Band gap: calculated and measured

UIr (P21/c). In the lab it is 0 eV (a metal, no gap). Calculations give 0.00 eV with PBEsol, 0.00 eV with optPBE-vdW and 0.00 eV with LDA.

RuGe (P213). Measurements give 0.15 eV (B20 cubic, ceramic, electrical resistivity). Calculations give 0.61 eV with HSE06+D3.

Th2Ag (I4/mcm). Experiment gives 0 eV (a metal, no gap). Calculations give 0.00 eV with r2SCAN, 0.00 eV with PBEsol, 0.00 eV with r²SCAN+rVV10, 0.00 eV with PBE and 0.00 eV with LDA.

CeCoSi (P4/nmm). In the lab it is 0 eV (a metal, no gap). Calculations give 0.00 eV with PBE, 0.00 eV with WC, 0.00 eV with r2SCAN, 0.00 eV with LDA and 0.00 eV with PBEsol.

YCuOSe (P4/nmm). In the lab it is 2.58 eV (optical gap, tetragonal, powder, direct, diffuse reflection). Calculations give 1.20 eV with PBE, 2.43 eV with HSE06, 1.77 eV with r2SCAN, 1.42 eV with LDA and 1.32 eV with PBEsol.

MgCu2 Laves phase. In the lab it is 0 eV (metallic, no gap). Calculations give 0.00 eV with LDA, 0.00 eV with PBEsol, 0.00 eV with PBE, 0.00 eV with r2SCAN and 0.00 eV with vdW-DF.

LaAu2In4 (Pnma). Experiment gives 0 eV (a metal, no gap). Calculations give 0.00 eV with r2SCAN and 0.00 eV with BEEF-vdW.

CaB6 (Pm-3m). In the lab it is 1.0 eV and 1.15 eV (cubic hexaboride, single crystal, ARPES combined with RIXS and x-ray absorption). Calculations give 0.00 eV with PBEsol, 0.00 eV with PBE, 0.41 eV with HSE06, 0.00 eV with r2SCAN and 1.05 eV with PBE0.

Pa (I4/mmm). Experiment gives 0 eV (a metal, no gap). Calculations give 0.00 eV with AM05+SOC, 0.00 eV with PBEsol, 0.00 eV with r2SCAN and 0.00 eV with r²SCAN+SOC.

D03 LaMg3. Measurements give 0 eV (a metal, no gap). Calculations give 0.00 eV with HSE06, 0.00 eV with LDA, 0.00 eV with r2SCAN, 0.00 eV with PBEsol and 0.00 eV with PBE.

W3Os (Pm-3n). In the lab it is 0 eV (A15, a metal, no gap). Calculations give 0.00 eV with r2SCAN and 0.00 eV with PBE.

anti-ReO3 Cu3N. Experiment gives 1.75 eV and 1.92 eV (optical gap, anti-ReO3, UV-vis absorption). Calculations give 0.29 eV with mBJ, 0.00 eV with PBEsol, 0.93 eV with HSE06, 0.00 eV with LDA and 0.22 eV with PBE.

SmS (Fm-3m). In the lab it is 0.2 eV. Calculations give 0.00 eV with WC, 0.00 eV with revPBE, 0.00 eV with PBEsol, 0.00 eV with r²SCAN+rVV10 and 0.00 eV with SCAN.

Bi4O5I2 (P21). In the lab it is 2.18 eV (optical gap, monoclinic, previously reported value). Calculations give 2.74 eV with r2SCAN and 3.20 eV with HSE06.

omega-Zr (P6/mmm). Measurements give 0 eV (ω, a metal, no gap). Calculations give 0.00 eV with PBE, 0.00 eV with LDA, 0.00 eV with PBEsol, 0.00 eV with HSE06 and 0.00 eV with r2SCAN.

tetragonal TlS (I4/mcm). In the lab it is 0.9 eV, 0.96 eV (single crystal, thermal gap from intrinsic conductivity normal to the cleavage plane) and 1.1 eV (single crystal). Calculations give 1.16 eV with mBJ, 0.46 eV with LDA, 3.60 eV with CAM-B3LYP, on the r²SCAN+rVV10 structure, 1.07 eV with HSE06 and 2.17 eV with PBE0.